Ba2Eu2ZnPtO8 (Pnma): calculated and measured properties

Volume: calculated: r2SCAN 14.35 Å³/atom | experiment: 14.32 Å³/atom (diffraction)